DFT results

formula & space group & system & method & result & measured \\
\hline
NaPb intermetallic & P4/mmm & - & MACE-MPA-0 (machine-learned potential) & arithmetic mean of the Voigt and Reuss shear moduli 11.84 GPa; VRH Young's modulus 30.55 GPa; C11 47.91 GPa; C12 16.64 GPa; C13 17.31 GPa; C33 27.80 GPa & - \\
rock-salt PbTe & - & - & PET-OMat-S (machine-learned potential) & arithmetic mean of the Voigt and Reuss shear moduli 17.68 GPa; VRH Young's modulus 45.80 GPa; C11 90.25 GPa; C12 10.86 GPa; C44 9.56 GPa; VRH Poisson's ratio 0.295 & shear modulus 22.6 GPa, Young's modulus 58 GPa, C11 105.3 GPa (altaite, 298 K), C12 7.64 GPa (altaite, 298 K), C44 13.4 GPa (NaCl structure, single crystal, 298 K, ultrasonic), Poisson's ratio 0.26 \\
hafnium platinum silicide HfPtSi & Pnma & - & PBE & arithmetic mean of the Voigt and Reuss shear moduli 101.5 GPa; VRH Young's modulus 258.6 GPa & - \\
Al2AsBi & P-4m2 & on the lattice of Al2AsSb & SevenNet-0+D3(BJ) (machine-learned potential) & arithmetic mean of the Voigt and Reuss shear moduli 16.36 GPa; VRH Young's modulus 45.54 GPa; C11 97.38 GPa; C12 53.58 GPa; C13 62.82 GPa; C33 80.83 GPa & - \\
aluminum tungsten nitride AlWN₂ & R-3m & - & PET-MAD-S 1.6 (machine-learned potential) & arithmetic mean of the Voigt and Reuss shear moduli 238.2 GPa; VRH Young's modulus 575.8 GPa; C11 610.9 GPa; C12 197.5 GPa; C13 156.8 GPa; C33 723.2 GPa & - \\
scandium lutetium oxide ScLuO₃ & R-3c & - & MACE-MPA-0 (machine-learned potential) & arithmetic mean of the Voigt and Reuss shear moduli 57.46 GPa; VRH Young's modulus 151.1 GPa; C11 280.0 GPa; C12 174.7 GPa; C13 74.40 GPa; C33 142.8 GPa & - \\
RbTiOSe & Pmm2 & - & MACE-MPA-0 (machine-learned potential) & arithmetic mean of the Voigt and Reuss shear moduli 10.33 GPa; VRH Young's modulus 28.21 GPa & - \\
ordered Hg₀.₅Cd₀.₅S & P3m1 & - & rev-vdW-DF2 & arithmetic mean of the Voigt and Reuss shear moduli 13.91 GPa; VRH Young's modulus 38.47 GPa; C11 74.29 GPa; C12 48.16 GPa; C13 39.65 GPa; C33 87.02 GPa & - \\
HgSiNAs & P3m1 & - & PBE & arithmetic mean of the Voigt and Reuss shear moduli 34.19 GPa; VRH Young's modulus 89.02 GPa; C11 124.4 GPa; C12 46.69 GPa; C13 38.36 GPa; C33 185.6 GPa & - \\
ordered CuBr₀.₇₅Cl₀.₂₅ & Pm-3m & - & PET-MAD-S 1.6 (machine-learned potential) & arithmetic mean of the Voigt and Reuss shear moduli 10.18 GPa; VRH Young's modulus 29.05 GPa; C11 83.77 GPa; C12 57.75 GPa; C44 8.63 GPa; VRH Poisson's ratio 0.427 & - \\
titanium niobium oxide TiNbO₄ & I4₁md & - & PET-OMat-S (machine-learned potential) & arithmetic mean of the Voigt and Reuss shear moduli 80.40 GPa; VRH Young's modulus 212.4 GPa; C11 412.4 GPa; C12 32.64 GPa; C13 137.3 GPa; C33 343.6 GPa & - \\
B2 HfPt & Pm-3m & - & MACE-MPA-0 (machine-learned potential) & arithmetic mean of the Voigt and Reuss shear moduli 32.12 GPa; VRH Young's modulus 90.68 GPa; C11 191.8 GPa; C12 160.8 GPa; C44 52.09 GPa; VRH Poisson's ratio 0.412 & - \\
WRu3 & Pm-3m & - & PET-OMat-S (machine-learned potential) & arithmetic mean of the Voigt and Reuss shear moduli 155.2 GPa; VRH Young's modulus 395.4 GPa; C11 419.6 GPa; C12 227.4 GPa; C44 214.1 GPa; VRH Poisson's ratio 0.274 & - \\
MgCu5O6 & P3m1 & - & MACE-MPA-0 (machine-learned potential) & arithmetic mean of the Voigt and Reuss shear moduli 18.78 GPa; VRH Young's modulus 53.73 GPa; C11 163.7 GPa; C12 134.5 GPa; C13 102.7 GPa; C33 156.7 GPa & - \\
wurtzite InP & P63mc & - & r2SCAN & arithmetic mean of the Voigt and Reuss shear moduli 34.30 GPa; VRH Young's modulus 88.11 GPa; C11 117.8 GPa; C12 48.95 GPa; C13 35.98 GPa & InP (F-43m): shear modulus 34.3 GPa (isotropic average of measured elastic constants), Young's modulus 95 GPa (polycrystal) \\
Na₂GaBC₂ & P-6m2 & - & SevenNet-0 (machine-learned potential) & arithmetic mean of the Voigt and Reuss shear moduli 26.23 GPa; VRH Young's modulus 71.24 GPa; C11 172.8 GPa; C12 138.7 GPa; C13 43.43 GPa; C33 77.85 GPa & - \\
gallium aluminum antimonide GaAl₂Sb₃ & P3m1 & - & PET-MAD-S 1.6 (machine-learned potential) & arithmetic mean of the Voigt and Reuss shear moduli 26.64 GPa; VRH Young's modulus 67.94 GPa; C11 91.57 GPa; C12 32.62 GPa; C13 26.90 GPa; C33 97.52 GPa & - \\
SrMgTe2 & P4/mmm & - & AM05 & arithmetic mean of the Voigt and Reuss shear moduli 22.97 GPa; VRH Young's modulus 57.40 GPa; C11 68.35 GPa; C12 31.31 GPa; C13 14.87 GPa; C33 85.07 GPa & - \\
In₃AlSbAs₃ & Pmm2 & - & PET-MAD-S 1.6 (machine-learned potential) & arithmetic mean of the Voigt and Reuss shear moduli 24.94 GPa; VRH Young's modulus 64.80 GPa & - \\
Nb2CB & R-3m & - & SevenNet-l3i5 (machine-learned potential) & arithmetic mean of the Voigt and Reuss shear moduli 157.8 GPa; VRH Young's modulus 400.4 GPa; C11 474.4 GPa; C12 175.6 GPa; C13 217.8 GPa; C33 427.8 GPa & - \\
GeTiO3 & Pm-3m & - & PBEsol & arithmetic mean of the Voigt and Reuss shear moduli 88.93 GPa; VRH Young's modulus 232.0 GPa; C11 344.7 GPa; C12 124.4 GPa; C44 77.05 GPa & - \\
RbKMg2F6 & Fm-3m & - & PBE & arithmetic mean of the Voigt and Reuss shear moduli 42.10 GPa; VRH Young's modulus 104.1 GPa; C11 115.7 GPa; C12 40.64 GPa; C44 45.45 GPa & - \\
Nb₂Ru₃Co₃ intermetallic & P-4m2 & - & PET-OMat-S (machine-learned potential) & arithmetic mean of the Voigt and Reuss shear moduli 101.3 GPa; VRH Young's modulus 264.7 GPa; C11 302.1 GPa; C12 188.4 GPa; C13 189.2 GPa; C33 313.3 GPa & - \\
ordered SnS₁.₂₅Se₀.₇₅ & Cm & - & PET-OMAD-S (machine-learned potential) & arithmetic mean of the Voigt and Reuss shear moduli 25.14 GPa; VRH Young's modulus 61.77 GPa & - \\
HfWC2 & P4/mmm & - & PET-OMAD-S (machine-learned potential) & arithmetic mean of the Voigt and Reuss shear moduli 150.0 GPa; VRH Young's modulus 384.3 GPa; C11 485.7 GPa; C12 245.3 GPa; C13 133.9 GPa; C33 637.5 GPa & - \\
SnGe & P63mc & - & PBE & arithmetic mean of the Voigt and Reuss shear moduli 28.67 GPa; VRH Young's modulus 71.39 GPa; relative energy vs. the Pmma polymorph -14.13 meV atom⁻¹; VRH Poisson's ratio 0.245; empirically predicted hardness H_V 4.330 GPa; v_L (polycrystal) 3.993 km/s & - \\
lead tin hafnium oxide Pb₂SnHfO₆ & R3m & - & SevenNet-l3i5 (machine-learned potential) & arithmetic mean of the Voigt and Reuss shear moduli 63.88 GPa; VRH Young's modulus 162.5 GPa; relative energy vs. the P4/mmm polymorph -21.38 meV atom⁻¹ & - \\
Zn₆SSe₄Te & P3m1 & - & PET-OMat-S (machine-learned potential) & arithmetic mean of the Voigt and Reuss shear moduli 26.69 GPa; VRH Young's modulus 68.76 GPa; C11 95.30 GPa; C12 35.41 GPa; C13 30.20 GPa; C33 104.4 GPa & - \\
cadmium tin gallium oxide CdSnGa₄O₈ & F-43m & - & MACE-MPA-0 (machine-learned potential) & arithmetic mean of the Voigt and Reuss shear moduli 20.41 GPa; VRH Young's modulus 58.10 GPa; C11 155.3 GPa; C12 111.5 GPa; C44 19.45 GPa; VRH Poisson's ratio 0.423 & - \\
La3ScC & Pm-3m & - & PET-MAD-S 1.6 (machine-learned potential) & arithmetic mean of the Voigt and Reuss shear moduli 19.61 GPa; VRH Young's modulus 50.21 GPa; C11 77.23 GPa; C12 18.53 GPa; C44 14.89 GPa; VRH Poisson's ratio 0.280 & - \\
cubic NbN & - & - & SevenNet-l3i5 (machine-learned potential) & arithmetic mean of the Voigt and Reuss shear moduli 49.77 GPa; VRH Young's modulus 141.5 GPa; C11 523.4 GPa; C12 190.6 GPa; C44 15.19 GPa; VRH Poisson's ratio 0.422 & shear modulus 165 GPa (Voigt average of elastic constants measured by neutron scattering), Young's modulus 360 GPa (cubic, 298 K), C11 608 GPa (295 K, neutron scattering), C12 134 GPa (295 K, neutron scattering), C44 117 GPa (295 K, neutron scattering), Poisson's ratio 0.26 (sound velocity) \\
MgZnO2 & R3m & - & PBEsol & arithmetic mean of the Voigt and Reuss shear moduli 42.43 GPa; VRH Young's modulus 114.9 GPa; C11 212.1 GPa; C12 103.2 GPa; C13 82.51 GPa & - \\